Calculated properties

NiPd7 (Fm-3m, #225) | HISS | bulk modulus: 196 GPa
NbTaAu2Ag4Se8 (P-4m2, #115) | GGA-PBEsol | bulk modulus: 29 GPa
InAl4PSb4 (I-4) | PET-MAD-S 1.6 (machine-learned potential) | bulk modulus: 54 GPa
La10MgCd (I4/mmm) | MACE-MPA-0 (machine-learned potential) | bulk modulus: 28 GPa
CoCa2O3 (P-3m1, #164) | PET-OMat-S (machine-learned potential) | bulk modulus: 119 GPa
Ta2IrAl3 (P63/mmc) | GGA-PBEsol | bulk modulus: 199 GPa
PtAs2 (C2/c, #15) | r²SCAN | bulk modulus: 104 GPa; vs observed: PtAs2 (Pa-3): bulk modulus 220 GPa (high-pressure equation of state)
YSr3O (Pm-3m, #221) | SevenNet-l3i5 (machine-learned potential) | bulk modulus: 30 GPa
AlCuNiTi (F-43m, #216) | GGA-PBEsol | bulk modulus: 165 GPa
Al6GaP4As3 (R3m, #160) | PET-OMat-S (machine-learned potential) | bulk modulus: 74 GPa
InAgS2 (P3m1, #156) | GGA-PBEsol | bulk modulus: 75 GPa; vs observed: InAgS2 (chalcopyrite, I-42d): bulk modulus 54.1 GPa
Pd2LaCaAs2 (P-3m1, #164) | PET-OMat-S (machine-learned potential) | bulk modulus: 75 GPa
Pt5Mg (P4/mmm) | GGA-PBEsol | bulk modulus: 226 GPa
MoSnO4 (I4_1md, #109) | MACE-MPA-0 (machine-learned potential) (remark: not the ground state) | bulk modulus: 204 GPa
LiCsSe (P4/nmm, #129) | GGA-PBEsol | bulk modulus: 21 GPa
SrMg4Ge3 (P4/mmm) | PET-OMAD-S (machine-learned potential) | bulk modulus: 47 GPa